Computed values

* Al2CS (P-4m2): LDA elastic constant C13 82.96 GPa, elastic constant C33 192.7 GPa, elastic constant C44 84.81 GPa, Poisson's ratio (Hill average) 0.260, longitudinal speed of sound in a polycrystal 8.859 km/s, transverse speed of sound in a polycrystal 5.049 km/s
* MnIn (P6/mmm), -2% uniaxial strain along [11-20]: PBEsol+DMFT largest lasting moment of a d shell in the paramagnet 3.412 μB, largest instantaneous moment of a d shell 3.581 μB
* Hf4ZrTiN4 (P2/m): r²SCAN density 11.14 g/cm³, mean distance to the nearest neighbour 2.230 Å, lattice constant a 5.530 Å, lattice constant b 3.191 Å, lattice constant c 7.897 Å, β of the conventional cell 103.5 °
* LiIn2SbS2 (I-4m2), lattice fixed to that of LiIn2AsS2: HSE12 theoretical band gap 0.9 eV
* KNO3 (R3m): r²SCAN+D3(BJ) hole mass (harmonic mean over directions) 3.356 m_e
* LiHgBiF6 (P3): GGA-PBEsol static dielectric constant 29
* LaAlTa2O8 (Imm2): LDA (remark: doubtful: it includes the strain energy of another functional's geometry) formation energy -3.2 eV/atom
* Cu2ZnSnSeS3 (Cm): GGA-PBEsol longitudinal speed of sound in a polycrystal 4.784 km/s, transverse speed of sound in a polycrystal 2.395 km/s, elastic Debye temperature 293.8 K
* BC8 Si, (110)-plane biaxial strain: +1.5%, cell clamped out of plane: SCC-DFTB (tight binding) lowest optical phonon at the zone centre (negative if imaginary) 173.3 cm⁻¹
* BeGeN2 (I-42d), -0.8% biaxial strain in the (100) plane: LAK theoretical smallest direct gap 4.284 eV; vs measured: unstrained BeGeN2 (Pmc21): band gap = 4.9 eV (powder, diffuse reflectance)
* Ba2La2Ag2SeS5 (Cm): r²SCAN lowest optical phonon at the zone centre (negative if imaginary) 10.32 cm⁻¹, mean electronic relative permittivity 6.001, long-wavelength refractive index (mean over directions) 2.450
* MoPAs (Cmc21), -0.75% biaxial strain in the (001) plane: r²SCAN lowest optical phonon at the zone centre (negative if imaginary) 148.5 cm⁻¹
* ZnSiBi2 (I-42d): PET-OMat-S (machine-learned potential) lowest optical phonon at the zone centre (negative if imaginary) 31.72 cm⁻¹
* Cu2MnSiSe4 (I-42m), (001)-plane biaxial strain: +1.6%: HSE largest spin moment on one atom 4.585 μB, energy relative to the unstrained cell 2.747 meV/atom, mean in-plane stress, positive in tension 1.214 GPa
* BiAsTe2S (P2/m): MS1 theoretical band gap 0.3 eV
* Sr2NH (P-3m1): GGA-PBEsol (remark: without LO-TO splitting) highest zone-center phonon frequency 712 cm-1